Computed values

a Cs2Rb(010) slab (space group Fmmm) (7.5 Å thick film) was studied in DFT-PBEsol, where its surface energy equals 0.08 J/m². Within SCC-DFTB (tight binding), a beta-tin Si(001) slab (space group I41/amd) (16.5 Å thick film) is found to have a computed band gap of 0.00 eV. Experimentally, bulk Si (diamond cubic, Fd-3m) has a band gap of 1.1 eV. The (100) surface of SnGe4 (space group C2/m) (18.2 Å film, hydrogen-capped) was studied in DFT-PBE, where its ionization energy equals 4.34 eV. H2CuSO5 (space group P-1) was studied in PBE+D3(BJ), where its lattice constant a equals 5.014 Å, its lattice constant b equals 5.226 Å, its lattice constant c equals 7.647 Å, its density equals 3.287 g/cm³, its mean distance to the nearest neighbour equals 1.377 Å and its mean spacing of the layers equals 4.894 Å. Measurements on it find a = 5.028, b = 5.15, c = 7.561 Å (single crystal, 100 K, single-crystal X-ray diffraction, on the paper's own axes).